## Cu₂O₄Sc (space group I4₁/a, no. 88)
HISS results
density of states within about 0.4 eV of the Fermi energy: 0.126 states/eV per atom
spin polarization near the Fermi level: 100 %
maximum local spin moment: 0.517 Bohr magnetons

## BNiRh₂Y (space group P4/mmm, no. 123), +2% axial strain in the [100] direction
DFT-r2SCAN results
atomic volume: 14.0 Å^3/atom

## Co₃Ga (space group Fm3̄m, no. 225)
MACE-MPA-0 (machine-learned potential) results
remark: without LO-TO splitting
highest phonon wavenumber at q = 0 (without LO–TO splitting): 222 1/cm

## YFCl2 (space group P63/mmc)
PET-MAD-S 1.6+D3(BJ) (machine-learned potential) results
formation enthalpy: -3.29 eV atom⁻¹

## BeHgS₄Zn₂ (space group R3m, no. 160)
DFT-PBEsol results
remark: doubtful
static dielectric constant: 11.3

## MnP-type nickel monosilicide, +2.25% strain along [010], no Poisson relaxation
DFT-PBEsol results
density of states within about 0.2 eV of the Fermi energy: 0.258 states/eV per atom
strain energy: 4.860 meV/atom
uniaxial stress (+ tensile, − compressive): 5.810 GPa

## Ga₃InN₄ (space group P4̄3m, no. 215), -1% axial strain in the [110] direction
DFT-PBEsol results
calculated lowest direct bandgap: 0.958 eV
experiment: Ga3InN4 (alloy, P63mc): band gap = 2.55 eV (film, 105 nm, 295 K, optical transmission)

## PtRhTiZn (space group I4̄m2, no. 119), using the TiPtNiZn cell parameters
DFT-HSE06 results
calculated energy gap: 0.00 eV

## K2ThSnSeS3 (space group Pm)
DFT-PBEsol results
vt (polycrystal): 2.213 km/s
θD from the mean sound velocity: 241.0 K

## InRuSc₂ (space group P4/mmm, no. 123), pressurized to 1 GPa
DFT-PBEsol results
minimum optical phonon frequency ω_min at the Γ point (imaginary modes negative): 109.8 1/cm

## MgY2Te4 (space group R-3m)
PET-MAD-S 1.6+D3(BJ) (machine-learned potential) results
remark: without LO-TO splitting
highest phonon wavenumber at q = 0 (without LO–TO splitting): 236 1/cm

## Al₂GaN₃ (space group P6₃mc, no. 186), +1% biaxial strain parallel to (0001)
DFT-PBEsol results
strain energy: 2.865 meV/atom
average in-plane normal stress (+ tensile, − compressive): 4.323 GPa

## Ga₂P₂Sr (space group P6₃/mmc, no. 194)
optPBE-vdW results
minimum optical phonon frequency ω_min at the Γ point (imaginary modes negative): 50.63 1/cm

## AgGaPdPt (space group I4/mmm, no. 139), +1% biaxial strain parallel to (001)
r²SCAN+D3(BJ)+SOC results
atomic volume: 15.1 Å^3/atom

## CaNiPdSi₂ (space group I4̄m2, no. 119)
HSE12s results
bulk modulus K: 113 GPa

## AuRh (space group I4₁/amd, no. 141)
r²SCAN+D3(BJ) results
density of states within about 0.2 eV of the Fermi energy: 0.712 states/eV per atom
average band velocity magnitude at EF: 4.411 10⁵ m/s
spin polarization near the Fermi level: -51.46 %
maximum local spin moment: 1.032 Bohr magnetons

## Au₃Bi₂Ga (space group I4/mmm, no. 139), using the Au₃SnBi₂ cell parameters
r²SCAN+SOC results
remark: doubtful
density of states within about 0.2 eV of the Fermi energy: 0.456 states/eV per atom

## AgOS₃VZn (space group P1, no. 1)
DFT-r2SCAN results
hole eff. mass (directional harmonic avg.): 0.888 mₑ
Hill-averaged shear modulus GH: 14.36 GPa
Young's modulus E in the Hill approximation: 36.79 GPa
maximum zone-centre phonon frequency ω_max of the modelled cell: 818.7 1/cm
excess enthalpy over a mechanical mixture of I4̄ AgZnVO₄ and I4̄ AgZnVS₄: 0.450 meV/atom
Voigt-Reuss-Hill Poisson ratio ν_VRH: 0.281

## beryllium oxide (BeO) (space group I4/m, no. 87), +4.5% biaxial strain parallel to (001)
DFT-r2SCAN results
calculated energy gap: 6.53 eV
experiment: unstrained BeO (wurtzite, P63mc): band gap = 10.6 eV

## Y2FeZnC (space group P4/mmm)
DFT-PBEsol results
bulk modulus K: 115 GPa

## Al₂OY₆ (space group Fm3̄m, no. 225)
LAK results
calculated energy gap: 0.00 eV

## Hf2ZrCu (space group P4/mmm)
rSCAN results
atomic volume: 19.5 Å^3/atom

## BHf₂Se (space group P6₃/mmc, no. 194)
DFT-PBEsol results
ρab (phonon-limited, 300 K): 20.66 μΩ-cm
phonon contribution to the c-axis resistivity at room temperature: 66.92 μΩ-cm
electron-phonon coupling parameter: 0.377
mean free path of electrons at room temperature: 5.846 nm

## C₂Nb₂Ti (space group Immm, no. 71)
DFT-r2SCAN results
calculated energy gap: 0.00 eV

## KNa₂O₄Sb (space group I4̄2m, no. 121)
DFT-PBEsol results
atomic volume: 16.3 Å^3/atom

## AsCu₃Te₄ (space group I4̄2m, no. 121)
PET-OMat-S (machine-learned potential) results
remark: without LO-TO splitting
highest phonon wavenumber at q = 0 (without LO–TO splitting): 183 1/cm

## IrV (space group I4₁/amd, no. 141)
DFT-PBEsol results
basal-plane resistivity scaling figure of merit (ρ0λ): 8.305 10⁻¹⁶ Ω m²
(ρλ)_c: 6.662 10⁻¹⁶ Ω m²

## TiVMoCo (space group F-43m)
MACE-MPA-0 (machine-learned potential) results
longitudinal wave speed cL in a polycrystal: 6.166 km/s
vt (polycrystal): 3.086 km/s
θD from the mean sound velocity: 430.3 K

## Ta3NbAs4 (space group C2)
DFT-HSE06 results
excess enthalpy over a mechanical mixture of I41md TaAs and I41md NbAs: -1.735 meV/atom

## CdPb₃S₄ (space group Pm3̄m, no. 221)
DFT-HSE06 results
density of states within about 0.4 eV of the Fermi energy: 0.060 states/eV per atom
Hill-averaged shear modulus GH: 31.76 GPa
Young's modulus E in the Hill approximation: 80.87 GPa
maximum zone-centre phonon frequency ω_max of the modelled cell: 130.1 1/cm
Voigt-Reuss-Hill Poisson ratio ν_VRH: 0.273
longitudinal wave speed cL in a polycrystal: 3.780 km/s

## N₄Na₂TiW (space group I4̄, no. 82)
MACE-MPA-0 (machine-learned potential) results
formation enthalpy: -0.83 eV atom⁻¹

## BaW2Se6 (space group C2/m)
DFT-r2SCAN results
formation enthalpy: -0.75 eV atom⁻¹